Computed values

Crystal	Space group	System	Theory	Remark	Volume [Å³/atom]	measured
C7H10O5	P1	under an applied pressure of 4 GPa	rVV10	-	7.1	C7H10O5 (P1) at ambient pressure: volume = 8.71 Å³/atom (100 K, diffraction)
Ru5NiSi6	C2/m	-	MACE-MPA-0 (machine-learned potential)	-	12.4	-
CsScS2	P63/mmc	under an applied pressure of 0.5 GPa	vdW-DF3-opt2	-	24.9	-
Cu2NbVO6	R3	-	hybrid DFT (HSE06)	-	11.0	-
Cu2ZnSnS2Se2	C2	-	PET-OMAD-S (machine-learned potential)	-	20.9	-
C15 HfW2	Fd-3m	-	HISS	-	18.1	volume = 18.08 Å³/atom (diffraction)
HgAt2	I-42d	-	DFT (PBEsol)	-	42.3	-
Cs2SnCl2At2	I4/mmm	-	hybrid DFT (HSE06)	-	45.0	-
WTa2	P-1	-	EAM (force field)	-	17.2	-
HfNb2Si2C5	R3m	biaxially strained by -1.5% in the (0001) plane	DFT (PBEsol)	-	12.6	-
ordered Cs1.5Rb0.25K0.25AuP	Cm	-	PET-OMAD-S (machine-learned potential)	-	32.3	-
Cu2SiTe3	Cm	Cm atomic arrangement	PET-MAD-S 1.6 (machine-learned potential)	-	26.2	-
Ru3Pt2Ag	Cm	-	DFT (PBEsol)	-	14.4	-
Nb5CN4	R-3m	-	PET-OMat-S (machine-learned potential)	-	11.2	-
In4N2PAs	Pmm2	at 1.5 GPa	rMS-RPBEl	-	20.9	-
Mg2AsN3	Cmc21	-	MACE-MPA-0 (machine-learned potential)	-	12.5	-
PtS2Cl6	P-1	at 4 GPa	PET-OMat-S+D3(BJ) (machine-learned potential)	-	21.1	-
TaPt2Al2Ge	I4/mmm	-	DFT (r2SCAN)	-	15.3	-
nickel niobate (NiNb2O6)	Cmmm	-	hybrid DFT (HSE06)	not the ground state	11.3	NiNb2O6 (Pbcn): volume = 11.16 Å³/atom (diffraction)
Ge4SO7	R3	-	MACE-MPA-0 (machine-learned potential)	-	10.3	-
MnNi6Zn	P-6m2	-3.6% uniaxial strain along [1-100]	MACE-MPA-0 (machine-learned potential)	-	11.3	-
Y4GeBiSe2	Imma	at 1 GPa	DFT (r2SCAN)	-	26.1	-
SrO2	Pnma	+1% biaxial strain in the (010) plane	DFT (PBEsol)	-	17.2	unstrained SrO2 (I4/mmm): volume = 13.76 Å³/atom (diffraction)
Sn2TiO4	P42/mbc	+4.5% biaxial strain in the (001) plane	PET-OMat-S (machine-learned potential)	-	17.2	-
CH3N3O2Se	P-1	+0.8% biaxial strain in the (010) plane	PET-MAD-S 1.6+D3(BJ) (machine-learned potential)	-	11.9	-
Au5AsS4	P-1	-	PET-OMat-S (machine-learned potential)	doubtful: it relaxed to a cell whose proportions differ from the given one's by over 8%	21.4	-
SnSi4C3Ge2	Imm2	-1% biaxial strain in the (100) plane	GFN1-xTB (tight binding)	-	16.1	-
IrRh6In	P4/mmm	+3% uniaxial strain along [001]	DFT (r2SCAN)	-	14.7	-
orthorhombic AgCNS	-	uniaxial strain ε = -1% along [001]	DFT (r2SCAN)	-	19.9	unstrained AgCNS (Pnnm): volume = 20.16 Å³/atom (diffraction)
HfV2C2	R-3m	uniaxial strain ε = -3% along [11-20]	DFT (PBEsol)	-	11.2	-
silver oxide (Ag2O)	Pnma	-	DFT (r2SCAN)	-	14.4	Ag2O (Pn-3m): volume = 17.50 Å³/atom (diffraction)
ordered Cs0.5Rb1.5S	P-4m2	-	DFT (r2SCAN)	-	40.8	-